{"formula": "NiCo4", "sg": "P4/mmm", "xc": "r2SCAN meta-GGA", "volume [Å³ per atom]": 11}
{"formula": "ZrCoBr6", "sg": "R3", "xc": "r2SCAN+U", "volume [Å³ per atom]": 31}
{"formula": "Au2KAs", "sg": "I41/amd", "xc": "HSEsol", "volume [Å³ per atom]": 32}
{"formula": "Tl2S", "sg": "P31m", "xc": "r2SCAN+rVV10", "volume [Å³ per atom]": 29, "lab value": "Tl2S (R3): volume = 28.91 Å³/atom (diffraction)"}
{"formula": "TlOF", "sg": "Fddd", "xc": "r2SCAN meta-GGA", "volume [Å³ per atom]": 14}
{"formula": "Li7V2O2Cl9", "sg": "Immm", "xc": "r2SCAN+U+rVV10", "volume [Å³ per atom]": 16}
{"formula": "SrMg2Bi2", "sg": "P-3m1", "xc": "r2SCAN meta-GGA", "volume [Å³ per atom]": 32}
{"formula": "FeCsSi2O6", "sg": "P1", "xc": "r2SCAN+U", "volume [Å³ per atom]": 16}
{"formula": "SeOBr2", "sg": "P-1", "xc": "PBE+D3", "volume [Å³ per atom]": 30}
{"formula": "FeMnCsTe3", "sg": "C2221", "xc": "r2SCAN+rVV10", "volume [Å³ per atom]": 33}
{"formula": "Bi6Sn2Cr3Cs3Sb", "sg": "Pm", "xc": "r2SCAN meta-GGA", "volume [Å³ per atom]": 38}
{"formula": "Sr2EuBiO6", "sg": "R-3", "xc": "r2SCAN+rVV10", "volume [Å³ per atom]": 15}